{"compound": "Ga2SeS", "space_group": "R3m, no. 160", "system": "-1% uniaxial strain along [1-100]", "method": "HSE06+D3(BJ)", "remark": "without LO-TO splitting", "highest-frequency Γ mode without LO–TO splitting [1/cm]": 361, "measured": "unstrained GaSe0.5S0.5 (alloy, layered hexagonal, P63/mmc): highest zone-centre phonon = 340 cm⁻¹ (Raman spectroscopy)"}
{"compound": "Ca2N2Cl", "space_group": "C2/c", "method": "DFT-HSE06", "formation energy per atom [eV/atom]": -1.17}
{"compound": "AlMoTi2C2", "space_group": "P63mc, no. 186", "method": "DFT-HSE06", "atomic volume [Å³ per atom]": 12.2}
{"compound": "In4HgSb4S", "space_group": "R3m, no. 160", "method": "CHGNet 0.3.0 (machine-learned potential)", "remark": "without LO-TO splitting", "highest-frequency Γ mode without LO–TO splitting [1/cm]": 212}
{"compound": "MoTlOCl4", "space_group": "C2", "system": "-1.5% biaxial strain in the (100) plane", "method": "r2SCAN+rVV10", "atomic volume [Å³ per atom]": 23.2}
{"compound": "Ni2YSi2", "space_group": "I4/mmm, no. 139", "system": "+2% biaxial strain in the (110) plane", "method": "OFR2", "atomic volume [Å³ per atom]": 14.9, "measured": "unstrained Ni2YSi2 (I4/mmm): volume = 14.97 Å³/atom (diffraction)"}
{"compound": "ZnCu2Sc3", "space_group": "P4/mmm, no. 123", "system": "+0.5% uniaxial strain along [110]", "method": "r2SCAN+D3(BJ)-ATM", "electronic DOS in a window of about ±0.2 eV centered on the Fermi energy [states/eV per atom]": 0.622, "E(ε) − E(0) [meV atom⁻¹]": 0.208, "uniaxial stress (+ tensile, − compressive) [GPa]": 0.625}
{"compound": "SrLaAgIn", "space_group": "F-43m", "method": "DFT-r2SCAN", "formation energy per atom [eV/atom]": -0.43}
{"compound": "MnCuAs", "space_group": "P4/nmm, no. 129", "system": "-1% biaxial strain in the (001) plane", "method": "DFT-HSE06", "remark": "not the ground state; doubtful: it relaxed to a cell whose proportions differ from the given one's by over 8%", "atomic volume [Å³ per atom]": 16.0}
{"compound": "HgPtTi", "space_group": "P4/nmm, no. 129", "system": "+1.2% shear strain between [100] and [001]", "method": "DFT-PBEsol", "lowest optical-branch frequency at the BZ center (negative for an imaginary mode) [1/cm]": 48.68}
{"compound": "SrO2", "space_group": "Cmcm, no. 63", "method": "MACE-MPA-0 (machine-learned potential)", "remark": "doubtful: it relaxed to a cell whose proportions differ from the given one's by over 8%", "relative total energy (C2/c phase taken as zero) [meV atom⁻¹]": -1.79}
{"compound": "TaAs", "space_group": "I41md, no. 109", "system": "+1.5% uniaxial strain along [001]", "method": "DFT-PBEsol", "calculated band gap [eV]": 0.00}
{"compound": "Ti2SiGeO8", "space_group": "I-4m2, no. 119", "system": "on the lattice of Sn2SiGeO8", "method": "B3PW91", "calculated band gap [eV]": 4.09}
{"compound": "ZrSi2", "space_group": "I4/mmm, no. 139", "method": "LDA (VWN)", "electronic DOS in a window of about ±0.2 eV centered on the Fermi energy [states/eV per atom]": 0.786, "⟨vF⟩ [10⁵ m/s]": 4.703}
{"compound": "In5Ag", "space_group": "P4/mmm, no. 123", "method": "DFT-PBEsol", "remark": "without LO-TO splitting", "highest-frequency Γ mode without LO–TO splitting [1/cm]": 116}
{"compound": "SnTaSe2", "space_group": "P-6m2, no. 187", "system": "-0.75% uniaxial strain along [1-100]", "method": "DFT-r2SCAN", "lowest optical-branch frequency at the BZ center (negative for an imaginary mode) [1/cm]": 31.99}
{"compound": "BaMg2PtAu", "space_group": "I4mm", "method": "optB88-vdW", "formation energy per atom [eV/atom]": -0.82}
{"compound": "LuYO3", "space_group": "P21/m", "method": "DFT-HSE06", "calculated band gap [eV]": 3.94}
{"compound": "In7P6Sb", "space_group": "R3m, no. 160", "system": "+4.5% shear strain between [1-100] and [11-20]", "method": "DFT-PBEsol", "calculated band gap [eV]": 0.00}
{"compound": "SnCa2Se3", "space_group": "P-3m1, no. 164", "method": "DFT-HSE06", "atomic volume [Å³ per atom]": 26.9}
{"compound": "NbCu", "space_group": "P4/mmm", "system": "on the lattice of NbPt", "method": "DFT-r2SCAN", "bulk resistivity at room temperature [μΩ cm]": 20.5}
{"compound": "FeRe3B4", "space_group": "Pm, no. 6", "method": "PET-OMat-S (machine-learned potential)", "polycrystalline shear modulus in the Voigt-Reuss-Hill approximation [GPa]": 125.4, "isotropic Young's modulus in the Voigt–Reuss–Hill (VRH) scheme [GPa]": 331.8, "Γ-point frequency of the computational cell's topmost phonon branch [1/cm]": 796.5, "Poisson's ratio (Voigt–Reuss–Hill average)": 0.322, "isotropic aggregate VP [km s⁻¹]": 5.832, "polycrystalline transverse sound velocity [km s⁻¹]": 2.986}
{"compound": "HfBa2S2Te2", "space_group": "I4/mmm, no. 139", "method": "SevenNet-l3i5 (machine-learned potential)", "lowest optical-branch frequency at the BZ center (negative for an imaginary mode) [1/cm]": 44.33}
{"compound": "Al2Te2S", "space_group": "P1", "method": "vdW-DF-cx", "remark": "doubtful: it includes the strain energy of another functional's geometry", "excess enthalpy over a mechanical mixture of Cc Al2Te3 and Cc Al2S3 [meV atom⁻¹]": 38.97}